Computed values

[HSE06] BiAlCrO6 [P42nm]: theoretical band-gap energy = 2.13 eV
[HSE06] RbBa2ReN4 (rubidium barium rhenium nitride) [Pmn2_1, no. 31]: theoretical band-gap energy = 3.17 eV
[HSE06] Heusler GaTaRu2: theoretical band-gap energy = 0.33 eV
[HSE06] Ba6AsP2O [P2_1/c, no. 14]: theoretical band-gap energy = 0.00 eV
[HSE06] Na3CeBr6 (sodium cerium bromide) [R3, no. 146]: theoretical band-gap energy = 4.84 eV
[HSE06] CsCuPu2S4 (cesium copper plutonium sulfide) [Cmcm, no. 63]: theoretical band-gap energy = 1.00 eV
[r²SCAN] LaNiAs2 (lanthanum nickel arsenide) [P4/nmm, no. 129]: theoretical band-gap energy = 0.00 eV
[HSE06] antiperovskite AgFe3N: theoretical band-gap energy = 0.00 eV
[HSE06] SrTi2O5 [C2]: theoretical band-gap energy = 3.55 eV
[HSE06] C13H11ClN2O7 [P-1, no. 2]: theoretical band-gap energy = 3.72 eV
[HSE06] C10H10Cl10Cu3N2 [P-1, no. 2]: theoretical band-gap energy = 2.83 eV
[HSE06] LaNiAs (lanthanum nickel arsenide) [P-6m2, no. 187]: theoretical band-gap energy = 0.00 eV
[HSE06] MnZrSe4 (manganese zirconium selenide) [C2/m, no. 12]: theoretical band-gap energy = 0.00 eV
[HSE06] AcZnSnH (actinium zinc tin hydride) [P3m1, no. 156]: theoretical band-gap energy = 0.67 eV
[r²SCAN] lithium osmate [R-3c, no. 167]: theoretical band-gap energy = 0.53 eV
[HSE06] K2TlCrCl8 (potassium thallium chromium chloride) [P2/m, no. 10]: theoretical band-gap energy = 2.56 eV
[HSE06] Rh2S2BrCl [Cm]: theoretical band-gap energy = 1.91 eV
[r2SCAN+U] Mg2TiTa2O8 (magnesium titanium tantalum oxide) [C2/c, no. 15]: theoretical band-gap energy = 0.94 eV
[HSE06] RbCuCl4 (rubidium copper chloride) [C2/c, no. 15]: theoretical band-gap energy = 1.85 eV
[HSE06] pentavanadium octasulfide [C2/m, no. 12]: theoretical band-gap energy = 1.07 eV
[HSE06] La2NiScS5 (lanthanum nickel scandium sulfide) [Cmc2_1, no. 36]: theoretical band-gap energy = 0.21 eV
[HSE06] ordered Rb1.5K0.5F3 [C2/m, no. 12]: theoretical band-gap energy = 2.96 eV
[r2SCAN+U+rVV10] molybdenum(III) iodide [P2_1/m, no. 11]: theoretical band-gap energy = 0.97 eV
[HSE06] Cs2CuCmCl6 [Fm-3m]: theoretical band-gap energy = 4.23 eV
[HSE06] Ba2LuCmO6 [Fm-3m, no. 225]: theoretical band-gap energy = 0.00 eV
[HSE06] Cs2Sc2TiS6 (cesium scandium titanium sulfide) [C2/m, no. 12]: theoretical band-gap energy = 1.97 eV
[r²SCAN] intermetallic Li3Mg13 [Amm2, no. 38]: theoretical band-gap energy = 0.00 eV
[HSE06] InCrSnCl6 (indium chromium tin chloride) [P312, no. 149]: theoretical band-gap energy = 2.09 eV
[HSE06] chekhovichite (Bi2Te4O11): theoretical band-gap energy = 4.06 eV
[HSE06] PaLiCS [R-3m, no. 166]: theoretical band-gap energy = 1.11 eV
[r²SCAN] NaSb3F10 [P6_3, no. 173]: theoretical band-gap energy = 5.50 eV [observed: optical gap 5.0 eV (at an unstated temperature)]
[HSE06] CmI2Cl [C2/m]: theoretical band-gap energy = 3.87 eV